DFT results

Within r2SCAN meta-GGA, triclinic Ba4Ti11O26 (space group #1) is found to have a bandgap pressure coefficient αP of 13.1 meV/GPa, a computed volume deformation potential of the band gap aV of -1.49 eV and a bulk modulus of elasticity of 114 GPa.
Within r2SCAN meta-GGA, cubic LiNbRhIn (space group #216) is found to have a bandgap pressure coefficient αP of 0.3 meV/GPa, a computed volume deformation potential of the band gap aV of -0.04 eV, a computed derivative of the smallest direct gap with respect to ln V of -0.66 eV and a bulk modulus of elasticity of 149 GPa.
Within r2SCAN+rVV10, triclinic C32H36N8O2Tl2 (space group #2) is found to have a bandgap pressure coefficient αP of -146 meV/GPa, a computed volume deformation potential of the band gap aV of 1.87 eV, a computed derivative of the smallest direct gap with respect to ln V of 1.87 eV and a bulk modulus of elasticity of 12.8 GPa.
monoclinic CoC6O2N6H8 (space group #12) was studied in r2SCAN+rVV10, where its bandgap pressure coefficient αP equals -22.2 meV/GPa, its computed volume deformation potential of the band gap aV equals 0.48 eV, its computed derivative of the smallest direct gap with respect to ln V equals 0.45 eV, its d ln μ/d ln V of the magnetic moment μ equals -0.03 and its bulk modulus of elasticity equals 21.6 GPa.
Within r2SCAN+rVV10, triclinic C13H12N2O3 (space group #2) is found to have a bandgap pressure coefficient αP of -170 meV/GPa, a computed volume deformation potential of the band gap aV of 2.25 eV, a computed derivative of the smallest direct gap with respect to ln V of 2.39 eV and a bulk modulus of elasticity of 13.2 GPa.
Within r2SCAN+rVV10, orthorhombic Sr3SnSe4 (space group #25) is found to have a bandgap pressure coefficient αP of -64.7 meV/GPa, a computed volume deformation potential of the band gap aV of 2.89 eV, a computed derivative of the smallest direct gap with respect to ln V of 2.85 eV and a bulk modulus of elasticity of 44.7 GPa.
monoclinic Ge7Si9 (space group #6) was studied in r2SCAN meta-GGA, where its bandgap pressure coefficient αP equals -19.4 meV/GPa, its computed volume deformation potential of the band gap aV equals 1.67 eV, its computed derivative of the smallest direct gap with respect to ln V equals 1.52 eV and its bulk modulus of elasticity equals 86.1 GPa.
Within r2SCAN+rVV10, C4H6ClLiO6 (space group P-1) is found to have a bandgap pressure coefficient αP of 46.2 meV/GPa, a computed volume deformation potential of the band gap aV of -0.71 eV, a computed derivative of the smallest direct gap with respect to ln V of -1.09 eV and a bulk modulus of elasticity of 15.4 GPa.
Within r2SCAN meta-GGA, orthorhombic CdBeS2 (space group #26) is found to have a bandgap pressure coefficient αP of 32.3 meV/GPa, a computed volume deformation potential of the band gap aV of -2.39 eV, a computed derivative of the smallest direct gap with respect to ln V of -2.39 eV and a bulk modulus of elasticity of 74.0 GPa.
monoclinic Ba2CuWO6 (space group #12) was studied in r2SCAN meta-GGA, where its bandgap pressure coefficient αP equals -25.8 meV/GPa, its computed volume deformation potential of the band gap aV equals 2.80 eV, its d ln μ/d ln V of the magnetic moment μ equals 0.11 and its bulk modulus of elasticity equals 108 GPa.
tetragonal Li4SeS (space group #123) was studied in r2SCAN meta-GGA, where its bandgap pressure coefficient αP equals -24.2 meV/GPa, its computed volume deformation potential of the band gap aV equals 0.93 eV, its computed derivative of the smallest direct gap with respect to ln V equals 0.58 eV and its bulk modulus of elasticity equals 38.6 GPa.
tetragonal Zn2GeO4 (zinc orthogermanate) (space group #91) was studied in r2SCAN meta-GGA, where its bandgap pressure coefficient αP equals 34.4 meV/GPa, its computed volume deformation potential of the band gap aV equals -6.44 eV, its computed derivative of the smallest direct gap with respect to ln V equals -6.27 eV and its bulk modulus of elasticity equals 187 GPa. In the lab, Zn2GeO4 (R-3) shows a bulk modulus of 117.8 GPa (powder, 295 K, synchrotron X-ray diffraction in a diamond anvil cell).
Within r2SCAN meta-GGA, tetragonal Ca2CuFeO3Se (space group #129) is found to have a bandgap pressure coefficient αP of 43.3 meV/GPa, a computed volume deformation potential of the band gap aV of -4.43 eV, a computed derivative of the smallest direct gap with respect to ln V of -4.40 eV, a d ln μ/d ln V of the magnetic moment μ of 0.17 and a bulk modulus of elasticity of 102 GPa.
Within r2SCAN+rVV10, monoclinic Cs2KPaSe4 (space group #10) is found to have a bandgap pressure coefficient αP of 23.6 meV/GPa, a computed volume deformation potential of the band gap aV of -0.64 eV, a computed derivative of the smallest direct gap with respect to ln V of -0.59 eV and a bulk modulus of elasticity of 26.9 GPa.
monoclinic Ba2MnCrO6 (space group #12) was studied in r2SCAN+U, where its bandgap pressure coefficient αP equals -7.6 meV/GPa, its computed volume deformation potential of the band gap aV equals 0.66 eV, its computed derivative of the smallest direct gap with respect to ln V equals 1.21 eV, its d ln μ/d ln V of the magnetic moment μ equals 0.32 and its bulk modulus of elasticity equals 86.7 GPa.
Within r2SCAN+rVV10, orthorhombic Sr5Ge2Te2 (space group #64) is found to have a bandgap pressure coefficient αP of -12.9 meV/GPa, a computed volume deformation potential of the band gap aV of 0.50 eV, a computed derivative of the smallest direct gap with respect to ln V of 0.47 eV and a bulk modulus of elasticity of 38.4 GPa.
Within r2SCAN meta-GGA, monoclinic Rb2CaCeO4 (space group #10) is found to have a bandgap pressure coefficient αP of 9.1 meV/GPa, a computed volume deformation potential of the band gap aV of -0.68 eV, a computed derivative of the smallest direct gap with respect to ln V of -0.76 eV and a bulk modulus of elasticity of 74.9 GPa.
Within r2SCAN meta-GGA, monoclinic Ba2SrY2Cu2PtO10 (space group #12) is found to have a bandgap pressure coefficient αP of 2.5 meV/GPa, a computed volume deformation potential of the band gap aV of -0.28 eV, a computed derivative of the smallest direct gap with respect to ln V of 0.00 eV, a d ln μ/d ln V of the magnetic moment μ of 0.05 and a bulk modulus of elasticity of 111 GPa.
Within r2SCAN+U, triclinic Fe23O25 (space group #2) is found to have a bandgap pressure coefficient αP of -6.8 meV/GPa, a computed volume deformation potential of the band gap aV of 1.14 eV, a d ln μ/d ln V of the magnetic moment μ of 0.10 and a bulk modulus of elasticity of 169 GPa. In the lab, Fe0.92O (alloy, NaCl structure (B1), Fm-3m) shows a bulk modulus of 147 GPa (298 K, isothermal, hydrostatic in neon, pressure derivative fixed at 4, x-ray diffraction compression).
trigonal Ba3In2MoO9 (space group #164) was studied in r2SCAN meta-GGA, where its bandgap pressure coefficient αP equals -13.0 meV/GPa, its computed volume deformation potential of the band gap aV equals 1.84 eV, its computed derivative of the smallest direct gap with respect to ln V equals 1.74 eV and its bulk modulus of elasticity equals 141 GPa.
Within r2SCAN+U, monoclinic K2NiPd2O6 (space group #12) is found to have a bandgap pressure coefficient αP of 18.7 meV/GPa, a computed volume deformation potential of the band gap aV of -1.72 eV, a computed derivative of the smallest direct gap with respect to ln V of -1.90 eV, a d ln μ/d ln V of the magnetic moment μ of -0.02 and a bulk modulus of elasticity of 92.2 GPa.
Sr3CoON2 (space group P4/mmm) was studied in r2SCAN meta-GGA, where its bandgap pressure coefficient αP equals -34.3 meV/GPa, its computed volume deformation potential of the band gap aV equals 2.72 eV, its computed derivative of the smallest direct gap with respect to ln V equals 1.18 eV, its d ln μ/d ln V of the magnetic moment μ equals 0.15 and its bulk modulus of elasticity equals 79.3 GPa.
Within r2SCAN+rVV10, monoclinic BiInTe3 (space group #11) is found to have a bandgap pressure coefficient αP of 3.3 meV/GPa, a computed volume deformation potential of the band gap aV of -0.06 eV, a computed derivative of the smallest direct gap with respect to ln V of 0.06 eV and a bulk modulus of elasticity of 17.6 GPa.
monoclinic Ca3C3S (space group #8) was studied in r2SCAN meta-GGA, where its bandgap pressure coefficient αP equals -43.4 meV/GPa, its computed volume deformation potential of the band gap aV equals 2.41 eV, its computed derivative of the smallest direct gap with respect to ln V equals 2.02 eV and its bulk modulus of elasticity equals 55.5 GPa.
Within r2SCAN+U, Ni5O8 (space group C2/m) is found to have a bandgap pressure coefficient αP of -4.3 meV/GPa, a computed volume deformation potential of the band gap aV of 0.69 eV, a computed derivative of the smallest direct gap with respect to ln V of -0.96 eV, a d ln μ/d ln V of the magnetic moment μ of 0.05 and a bulk modulus of elasticity of 159 GPa.
Within r2SCAN+U, orthorhombic K2LiCoF6 (space group #71) is found to have a bandgap pressure coefficient αP of -4.1 meV/GPa, a computed volume deformation potential of the band gap aV of 0.23 eV, a computed derivative of the smallest direct gap with respect to ln V of 0.22 eV, a d ln μ/d ln V of the magnetic moment μ of 0.01 and a bulk modulus of elasticity of 55.7 GPa.
triclinic RuSi4P4 (space group #1) was studied in r2SCAN meta-GGA, where its bandgap pressure coefficient αP equals 6.0 meV/GPa, its computed volume deformation potential of the band gap aV equals -0.78 eV, its computed derivative of the smallest direct gap with respect to ln V equals -0.17 eV and its bulk modulus of elasticity equals 128 GPa.
Within r2SCAN+U, CoGa2O4 (space group P4122) is found to have a bandgap pressure coefficient αP of 25.0 meV/GPa, a computed volume deformation potential of the band gap aV of -5.19 eV, a computed derivative of the smallest direct gap with respect to ln V of -5.19 eV, a d ln μ/d ln V of the magnetic moment μ of 0.04 and a bulk modulus of elasticity of 207 GPa.
Within r2SCAN+rVV10, Li3(TeO3)(OH) (space group P21/m) is found to have a bandgap pressure coefficient αP of 28.3 meV/GPa, a computed volume deformation potential of the band gap aV of -0.86 eV, a computed derivative of the smallest direct gap with respect to ln V of 1.48 eV and a bulk modulus of elasticity of 30.3 GPa.
tetragonal NaGaTe2 (space group #140) was studied in r2SCAN+rVV10, where its bandgap pressure coefficient αP equals -81.6 meV/GPa, its computed volume deformation potential of the band gap aV equals 2.14 eV, its computed derivative of the smallest direct gap with respect to ln V equals 1.77 eV and its bulk modulus of elasticity equals 26.2 GPa.
Within r2SCAN meta-GGA, monoclinic Mn2Hf3S8 (space group #12) is found to have a bandgap pressure coefficient αP of -49.4 meV/GPa, a computed volume deformation potential of the band gap aV of 2.79 eV, a computed derivative of the smallest direct gap with respect to ln V of 2.63 eV, a d ln μ/d ln V of the magnetic moment μ of 0.13 and a bulk modulus of elasticity of 56.4 GPa.
Within r2SCAN+rVV10, tetragonal ZnMnTe2 (space group #115) is found to have a bandgap pressure coefficient αP of -35.4 meV/GPa, a computed volume deformation potential of the band gap aV of 1.65 eV, a d ln μ/d ln V of the magnetic moment μ of 0.21 and a bulk modulus of elasticity of 46.6 GPa.